Computed values

NbMoV$_2$O$_8$ (Pmmm), +1.6% biaxial strain in the (001) plane
functional: vdW-DF-cx
net magnetic moment: 0.3 μB per atom

ScCo4Al8 (I4/mmm)
functional: PET-OMat-S (machine-learned potential)
elastic constant C44: 60.58 GPa

AlBNP (P3m1), +2% biaxial strain in the (0001) plane, other dimensions held
functional: DFT (LDA)
remark: without LO-TO splitting
highest zone-center phonon frequency: 847 cm⁻¹

TiCoNiAl (Pmmm)
functional: revPBE
volume: 13 Å³ per atom

chalcopyrite silver gallium selenide (I$\bar{4}$2d), -1.2% biaxial strain in the (001) plane
functional: HSE06@PBE
computed smallest direct gap: 1.294 eV
measured: unstrained AgGaSe2 (I-42d): band gap 1.8 eV (powder, optical band gap)

Sr$_2$Zr$_2$O$_3$Te$_3$ (Pmmm)
functional: DFT (PBE)
formation energy: -1.7 eV per atom

RuBC (P-6m2)
functional: DFT (r2SCAN)
density of states within about 0.2 eV of the Fermi level: 0.446 states/eV per atom
mean Fermi velocity: 5.196 10⁵ m/s
spin polarisation near the Fermi level: -28.87 %
largest spin moment on one atom: 1.349 μB

Y$_3$NbO$_7$ (Cmmm)
functional: DFT (PBE)
volume: 14 Å³ per atom

TiNb (Pmmn)
functional: DFT (r2SCAN)
density of states at the Fermi level: 0.901 states/eV per atom

CoPt$_2$Ni (I$\bar{4}$m2)
functional: SevenNet-l3i5 (machine-learned potential)
volume: 13 Å³ per atom

BaBrI (F$\bar{4}$3m), at 8 GPa
functional: DFT (PBEsol)
lowest optical phonon at the zone centre (negative if imaginary): 123.9 cm⁻¹

ZrMoN$_2$ (P$\bar{6}$m2)
functional: DFT (r2SCAN)
density of states within about 0.2 eV of the Fermi level: 0.208 states/eV per atom
mean Fermi velocity: 2.538 10⁵ m/s

PdNi$_3$ (C2/m)
functional: MACE-MPA-0 (machine-learned potential)
bulk modulus: 195 GPa

ordered In$_{0.2}$Al$_{0.8}$Sb (Cm)
functional: SevenNet-l3i5 (machine-learned potential)
formation energy: -0.2 eV per atom

KCrS2 (R-3m)
functional: MACE-MPA-0 (machine-learned potential)
volume: 21 Å³ per atom
measured: volume 19.99 Å³/atom (diffraction)

SnSi6C5Ge2 (R3m)
functional: GFN1-xTB (tight binding)
volume: 15 Å³ per atom

ordered TiPtSi$_{0.5}$Ge$_{0.5}$ (P$\bar{4}$m2)
functional: PET-OMAD-S (machine-learned potential)
formation energy: -0.9 eV per atom

TiCrC$_2$ (R$\bar{3}$m), -0.8% biaxial strain in the (11-20) plane
functional: SevenNet-l3i5 (machine-learned potential)
energy relative to the unstrained cell: 1.587 meV/atom
mean in-plane stress, positive in tension: -3.466 GPa

Nb$_2$Se$_3$ (P2$_1$/m), +2.4% uniaxial strain along [100], other dimensions held
functional: DFT (PBE)
density of states within about 0.2 eV of the Fermi level: 0.495 states/eV per atom
energy relative to the unstrained cell: 3.363 meV/atom
uniaxial stress, positive in tension: 1.997 GPa

w-aluminum nitride, -1.5% biaxial strain in the (0001) plane
functional: DFT (PBE)
energy relative to the unstrained cell: 7.087 meV/atom
mean in-plane stress, positive in tension: -7.170 GPa

PtNi3GeSi3 (Pm), -0.8% biaxial strain in the (001) plane
functional: rVV10
computed band gap: 0.0 eV

ordered GaAl$_{0.5}$In$_{0.5}$O$_3$ (R3)
functional: HSE06@PBE
computed smallest direct gap: 4.097 eV

Pt$_2$NiCu$_9$ (P4/mmm), +3.6% shear strain between [001] and [100]
functional: DFT (PBEsol)
energy relative to the unstrained cell: 4.466 meV/atom

VSi (Cmmm), on the lattice of TiSi
functional: rSCAN
density of states within about 0.2 eV of the Fermi level: 0.875 states/eV per atom